First-principles data

Within PBE+D3(BJ), a 2D sheet of NbSn2Se6 [C2/m, no. 12] (2-layer slab) is found to have a ⟨dNN⟩ of 2.635 Å, a thickness between the outermost atoms of 9.566 Å and an average layer-to-layer distance of 5.991 Å.

Within r²SCAN+D3(BJ), the (010) silver(II,III) oxide surface [P21/c, no. 14] (thickness t = 9.2 Å) is found to have a workfunction of 6.22 eV.

wurtzite gallium nitride was studied in Tersoff (force field), where its average volume per atom equals 11.4 Å3/atom. As measured, GaN (P63mc) has a volume of 11.52 Å³/atom (diffraction).

TaTiAl8 [P2/m, no. 10] was studied in GGA-PBE, where its unit-cell edge length a equals 5.123 Å, its unit cell dimension b equals 2.944 Å and its lattice parameter c equals 11.28 Å.

Within DFT-LDA, Cs2PtCl3F3 [Fmm2, no. 42] (remark: doubtful) is found to have an electron band mass of 0.80 mₑ.

Within GGA-PBEsol, indium-site silicon (site 6 of 6) in ordered InP0.5As0.5 [Pm, no. 6] (1/12 substitution) is found to have a unit-cell edge length a of 7.283 Å, a unit cell dimension b of 4.223 Å, a lattice parameter c of 10.28 Å, a mean distance between the dopant and its 4 nearest neighbours of 2.369 Å and a relative variation of the volume per atom of -1.644 %.

Within PET-MAD-S 1.6 (machine-learned potential), LiAg3Br4 [C2/m, no. 12] is found to have a min. optical phonon freq. at Γ (imag. as negative) of 34.43 1/cm.

Within GGA-PBE, a sheet of BiScSb2Se2Te4 is found to have a ΔHf of -0.51 eV per atom.

Within SevenNet-l3i5+D3(BJ) (machine-learned potential), aluminum-site lead in InAlO3 [R32, no. 155] (1/8 substitution) is found to have a substitution energy of 6.05 eV.

Within AM05, the (001) Al4GeO8 surface [C2/m, no. 12] (thickness t = 22.8 Å) is found to have an ionization potential of 6.62 eV.

Within GGA-PBEsol, Bi substituting for Mo (site 2 of 2) in δ-MoN [P63mc] (1 in 16) is found to have a unit-cell edge length a of 5.749 Å, a lattice parameter c of 5.707 Å, a mean distance between the dopant and its 6 nearest neighbours of 2.392 Å and a relative variation of the volume per atom of 3.862 %.

Within GGA-PBEsol, the (100) silica surface [Pna21, no. 33] (thickness t = 5.1 Å) is found to have an ionization potential of 8.42 eV. In experiments on SiO2 (amorphous), the ionisation energy is 9.4 eV.